DFT results

r2SCAN meta-GGA run on AlGaAsSb [#160], ε_biax = -3% in the (0001) plane finished: volume = 24.9 A^3/atom
r2SCAN+SOC run on SrCu4As2 [R-3m] finished: volume = 16.8 A^3/atom; vs measured: volume = 17.08 Å³/atom (diffraction)
r2SCAN meta-GGA run on ScNi4Al [Cmmm] finished: volume = 13.0 A^3/atom
optB88-vdW run on delafossite CoPdO2, ε_biax = -0.8% in the (10-10) plane finished: volume = 10.5 A^3/atom
PET-OMat-S (machine-learned potential) run on Zn3AgZr4 [#123] finished: volume = 19.0 A^3/atom
HSE06 hybrid DFT run on SbGa3NAs3 [Pm] finished: volume = 21.0 A^3/atom
HSEsol run on LiRb2Sb [#63] finished: volume = 38.1 A^3/atom
HSE06 hybrid DFT run on ordered Sn0.1Si0.9 [#160] finished: volume = 21.4 A^3/atom
DFT (PBEsol) run on GaIr2Sr2Ge [#99] finished: volume = 22.7 A^3/atom
HSE06 hybrid DFT run on Sn2Zr [#140] finished: volume = 26.2 A^3/atom
PET-OMat-S (machine-learned potential) run on K6O2S [P-31m], at 1.5 GPa finished: volume = 29.2 A^3/atom
vdW-DF-cx run on RuZr2 [#139] finished: volume = 18.5 A^3/atom
AM05 run on Zr2AgAl [I4/mmm] finished: volume = 19.0 A^3/atom
optPBE-vdW run on WSeTe [#12], ε_biax = -3% in the (100) plane finished: volume = 24.3 A^3/atom
r2SCAN+SOC run on Tl2Al2SSe3 [#156], ε_biax = -3% in the (0001) plane finished: volume = 22.0 A^3/atom
MS-B86bl run on diniobium carbide [#164] finished: volume = 14.0 A^3/atom
DFT (PBEsol) run on Sn3Si7 [I-4m2] finished: volume = 23.8 A^3/atom
r2SCAN meta-GGA run on MoPd4 [I4/m], +3% biaxial strain in the (001) plane finished: volume = 15.1 A^3/atom
HSEsol run on ReNi8 [I4/mmm] finished: volume = 10.5 A^3/atom
HSE06 hybrid DFT run on ordered Ge0.25Si0.75 [#59] finished: volume = 20.7 A^3/atom
r2SCAN meta-GGA run on RuHf2N [#71] finished: volume = 15.6 A^3/atom
HSE06 hybrid DFT run on V2NbSiC4 [#156] finished: volume = 11.6 A^3/atom
DFT-LDA run on PbGeSi4 [#156] finished: volume = 23.0 A^3/atom
HISS run on CuSbAs2 [#122] finished: volume = 23.9 A^3/atom